DFT results

Within HSE06, Mo3Nb5 (P4/mmm) is found to have a density of states within about 0.2 eV of the Fermi level of 0.712 states/eV per atom.
Within SevenNet-l3i5 (machine-learned potential), Ag4CaPd (F-43m) is found to have a volume of 19.8 Å³ per atom.
Within AM05, AlGa4Sb6Sc (P3m1) (remark: doubtful: it includes the strain energy of another functional's geometry) is found to have a formation energy of -0.15 eV per atom.
CuGaY2 (Fm-3m) was studied in PET-OMAD-S (machine-learned potential) (remark: without LO-TO splitting), where its highest zone-center phonon frequency equals 160 cm⁻¹.
CFSr (C2/m) was studied in PBEsol, where its elastic Debye temperature equals 249.7 K.
Within r2SCAN, AlCuSeTe (Cc) is found to have a volume of 24.4 Å³ per atom.
BiK2Na (P63/mmc) was studied in MACE-MPA-0 (machine-learned potential), where its bulk modulus equals 14 GPa.
Within RPA@r2SCAN, CGa3N3Sn (Pm) is found to have a formation energy of -0.22 eV per atom.
As4Se3Te3 (Cm) (-3% equibiaxial strain in (100), other strain components zero) was studied in rVV10, where its energy relative to the unstrained cell equals 18.00 meV/atom and its mean in-plane stress, positive in tension equals -3.851 GPa.
CdInTi10 (C2/m) (-1% axial strain in the [100] direction) was studied in PBEsol, where its lowest optical phonon at the zone centre (negative if imaginary) equals 77.11 cm⁻¹.
Within r2SCAN+D3(BJ)-ATM, CaCdS3Zn (Cm) (remark: without LO-TO splitting) is found to have a highest zone-center phonon frequency of 317 cm⁻¹.
silicon(IV) oxide (SiO2) (C2221) (+3% axial strain in the [001] direction) was studied in r2SCAN, where its lattice constant a equals 4.991 Å, its lattice constant b equals 8.732 Å, its lattice constant c equals 8.457 Å, its density equals 2.165 g/cm³, its mean distance to the nearest neighbour equals 1.609 Å and its shortest distance from O to its first shell of neighbours equals 1.606 Å. Measurements on SiO2 (C2221) find a = 5.034, b = 8.755, c = 8.212 Å (diffraction, on the paper's own axes). Measurements on unstrained SiO2 (α-tridymite, C2221) find a density of 2.26 g/cm³ (natural mineral).